Ba$_2$HfS$_2$Se$_2$ (I4/mmm), under biaxial strain of +2.4% in the (001) plane / DD-r2SCANH / computed VBM–CBM gap: 1.8 eV
Sc$_3$N$_2$ (P$\bar{3}$m1), under biaxial strain of +1% in the (0001) plane / PET-OMat-S (machine-learned potential) / E$_{strain}$: 2.869 meV/atom / avg. in-plane stress (+ = tension): 3.182 GPa
fluorine (R$\bar{3}$m), pressurized to 2 GPa / rVV10 (remark: doubtful: two programs disagree under rVV10) / V/N: 12 Å³ per atom
BaWS$_4$ (I4$_1$/a) / LDA / average electron effective mass: 2.00 m₀
In7P2As2Sb3 (R3m), +2.4% uniaxial strain along [0001] / HSE06 / computed VBM–CBM gap: 0.0 eV
D1a WNi$_4$ / r2SCAN / density of states within about 0.4 eV of the Fermi energy: 0.966 states/eV per atom
MgAl$_2$GeN$_4$ (I$\bar{4}$2m) / DD-RSH-CAM / computed direct band gap: 5.362 eV
Ti$_4$AgAl$_5$ (P4/mmm) / PET-OMat-S (machine-learned potential) / G$_H$: 52.14 GPa / Hill Young's modulus E$_H$: 134.6 GPa / C$_{11}$: 180.0 GPa / C$_{12}$: 56.17 GPa / C$_{13}$: 91.67 GPa / C$_{33}$: 129.7 GPa
TaNb2Cr2Mo (Cmmm), +2.4% biaxial strain in the (010) plane / r2SCAN (remark: without LO-TO splitting) / top zone-centre optical mode: 246 cm^-1
Rh2IrSb (I4/mmm), on the lattice of Rh2CoSb / WC / density of states within about 0.2 eV of the Fermi energy: 1.363 states/eV per atom / Fermi-surface average of v$_F$: 2.283 10⁵ m/s
zinc-blende AlAs (F-43m), +0.75% biaxial strain in the (110) plane / HISS / computed VBM–CBM gap: 2.3 eV; vs expt.: unstrained AlAs (F-43m): band gap 2.16 eV
La2TaNbO8 (Cm) / SevenNet-0 (machine-learned potential) / V/N: 14 Å³ per atom
Ca$_2$MgPAs (Cmc2$_1$), under biaxial strain of +1.6% in the (010) plane / HSE06 / computed direct band gap: 2.240 eV
BaGa3In (Fmm2) / PBEsol / computed VBM–CBM gap: 0.0 eV
Cd$_3$Ir$_2$Ag (P4/mmm) / PBEsol / computed VBM–CBM gap: 0.0 eV
SnTaAsO$_6$ (P312) / SOGGA / average electron effective mass: 0.83 m₀